First-principles data

Formula; Symmetry; Case; Theory; Remark; Result; lab value
GaIMnSe2; P2/m, #10; -; GGA-PBEsol; not the ground state; volume per atom 25.5 A^3/atom; -
CuMnSb; I-4m2, #119; (100) in-plane biaxial strain of +2%; GGA-PBE; -; total magnetic moment per atom 0.00 Bohr magnetons per atom; -
ordered Ga0.75Al0.25As; Cm, #8; -; GW (G0W0 from PBE); -; calculated lowest direct bandgap 1.567 eV; Ga0.75Al0.25As (alloy, F-43m): band gap = 1.81 eV (film, 300 K, direct, reflectivity)
Cl4NRe; I4, #79; under uniaxial strain of +1.6% in the [001] direction; rev-vdW-DF2; -; volume per atom 22.6 A^3/atom; -
ordered CsTa0.5Nb0.5O3; P4/mmm, #123; -; SevenNet-l3i5 (machine-learned potential); -; ΔHf -2.28 eV/atom; -
perovskite SrTaNO2; I4/mcm; +4.5% biaxial strain in the (100) plane; r²SCAN; -; conduction-band effective mass 0.39 mₑ; -
ordered Mg0.75Zn0.25O; Pmmm, #47; -; GGA-PBEsol; -; "lowest q = 0 optical phonon frequency ν_opt (minus sign if imaginary) 150.6 1/cm; average electronic part of the relative permittivity 3.628"; -
Mg2O5Sb2; P-3m1, #164; -; rev-vdW-DF2; -; "mass per unit volume 5.229 g/cm3; nearest-neighbor distance averaged over all atoms 2.188 Å; unit cell dimension a 3.278 Å; cell parameter along the c axis 12.70 Å; average of the 6 shortest interatomic distances from the Mg site 2.209 Å"; -
Al5GeSn2; P3m1, #156; -; GGA-PBEsol; -; ΔHf 0.17 eV/atom; -
RuTa; P4/mmm, #123; at p = 3 GPa; GGA-PBE; -; volume per atom 15.8 A^3/atom; RuTa (P4/mmm) at ambient pressure: volume = 15.79 Å³/atom (diffraction)
C6Si5Sn; P3m1, #156; under uniaxial strain of +4.5% in the [0001] direction, other dimensions fixed; HSE06@PBE; -; calculated Eg 1.46 eV; -
MoN2Nb; P6_3/mmc, #194; -; MACE-MPA-0 (machine-learned potential); -; "G_Hill 181.8 GPa; polycrystalline Young's modulus (Hill) 477.1 GPa; C11 666.9 GPa; C12 312.7 GPa; C13 249.4 GPa; C33 869.4 GPa"; -